First-principles data

## La2Ag2O5 (C2/m)
HSE06 hybrid DFT results
volume: 15.2 Å³/atom

## GeSiO<sub>4</sub> (I-4), using the SnSiO<sub>4</sub> cell parameters
HSE06 hybrid DFT results
computed band gap: 6.17 eV

## Ga<sub>4</sub>Ni<sub>4</sub>SiGe (C2/m)
SevenNet-0 (machine-learned potential) results
shear modulus (Hill average): 30.62 GPa
Young's modulus (Hill average): 85.35 GPa
highest zone-centre vibration of the computed cell: 342.5 cm⁻¹
energy of mixing from Ni2Ga2Ge and Ni2Ga2Si in the P-3m1 structure: -1.700 meV/atom
Poisson's ratio (Hill average): 0.394
longitudinal speed of sound in a polycrystal: 4.855 km/s

## Li<sub>2</sub>NaSe<sub>9</sub> (Imm2)
r2SCAN+D3(BJ)-ATM results
formation energy: -0.46 eV/atom

## MgSnPb<sub>2</sub>Se<sub>4</sub> (Pm)
r2SCAN meta-GGA results
remark: without LO-TO splitting
highest zone-center phonon: 293 cm-1

## NiSe2 (P-3m1), +2.4% biaxial strain in the (0001) plane
r2SCAN+rVV10 results
volume: 18.4 Å³/atom
expt.: unstrained NiSe2 (Pa-3): volume 17.67 Å³/atom (diffraction)

## RhIr<sub>3</sub>Cr<sub>4</sub> (I4/mmm)
PET-OMat-S (machine-learned potential) results
remark: doubtful: the cell and its end members may not have kept one structure
energy of mixing from CrRh and CrIr in the P4/mmm structure: -2.549 meV/atom

## chalcopyrite CdGeAs<sub>2</sub>, applied [001]–[110] shear of +1.2%
HSE06 hybrid DFT results
computed smallest direct gap: 0.466 eV
energy relative to the unstrained cell: 0.515 meV/atom
shear stress: 0.539 GPa
expt.: unstrained CdGeAs2 (I-42d): band gap 0.53 eV (0 K)

## CaBrF (F-43m)
PBEsol+D3(BJ) results
volume: 21.1 Å³/atom

## B<sub>5</sub>P<sub>2</sub>AsSb<sub>2</sub> (C2)
DFT (PBEsol) results
remark: doubtful
electron effective mass: 0.29 m_e

## GaNiAs (F-43m)
DFT (PBEsol) results
density of states within about 0.2 eV of the Fermi level: 0.329 states/eV per atom
mean Fermi velocity: 6.929 10⁵ m/s
shear modulus (Hill average): 33.88 GPa
Young's modulus (Hill average): 93.08 GPa
elastic constant C11: 161.9 GPa
elastic constant C12: 103.2 GPa

## Mg<sub>3</sub>CdTe<sub>4</sub> (Pmm2)
evGW0@r2SCAN results
computed smallest direct gap: 3.316 eV
expt.: Mg3CdTe4 (alloy, F-43m): band gap 2.8 eV (film)

## Ga<sub>2</sub>Al<sub>3</sub>ScN<sub>6</sub> (P3m1)
r2SCAN meta-GGA results
volume: 11.4 Å³/atom

## BiNaS<sub>2</sub> (R-3m)
HSE06 hybrid DFT results
volume: 23.9 Å³/atom

## ZnBa<sub>4</sub>O<sub>5</sub> (I4)
DFT (PBEsol) results
electron effective mass: 0.39 m_e

## ZnRhTi<sub>2</sub> (Fm-3m)
HSE06 hybrid DFT results
volume: 15.0 Å³/atom

## Rb4TlF5 (I4)
DFT (PBEsol) results
lowest optical phonon at the zone centre (negative if imaginary): 49.21 cm⁻¹
mean electronic relative permittivity: 2.490
long-wavelength refractive index (mean over directions): 1.578
birefringence (extraordinary less ordinary index): 0.013

## PdPtRhZr (Pmmm)
DFT (PBEsol) results
bulk modulus: 229 GPa

## SnSi3O8 (Cmmm), on the lattice of GeSi3O8
evGW0@r2SCAN results
computed band gap: 7.79 eV

## A15 SnV<sub>3</sub> (Pm-3n), (001) biaxial strain, ε<sub>∥</sub> = +1%, ε<sub>⊥</sub> = 0
r2SCAN+SOC results
computed band gap: 0.00 eV
expt.: unstrained SnV3 (A15, Pm-3n): band gap 0 eV (a metal, no gap)

## rock-salt GaTe, applied [001]–[110] shear of +2.25%
r2SCAN meta-GGA results
density of states within about 0.2 eV of the Fermi level: 0.397 states/eV per atom
mean Fermi velocity: 11.32 10⁵ m/s
energy relative to the unstrained cell: 0.753 meV/atom
shear stress: 0.515 GPa

## YScGe2 (Amm2)
TPSS results
volume: 20.9 Å³/atom

## PbGaAlS4 (P4/nbm)
PET-OMAD-S (machine-learned potential) results
shear modulus (Hill average): 21.67 GPa
Young's modulus (Hill average): 55.22 GPa
elastic constant C11: 63.70 GPa
elastic constant C12: 27.41 GPa
elastic constant C13: 20.58 GPa
elastic constant C33: 108.0 GPa

## VLi<sub>3</sub>O<sub>4</sub> (C2/m)
DFT-LDA results
volume: 8.0 Å³/atom
expt.: VLi3O4 (Pmn21): volume 10.65 Å³/atom (diffraction)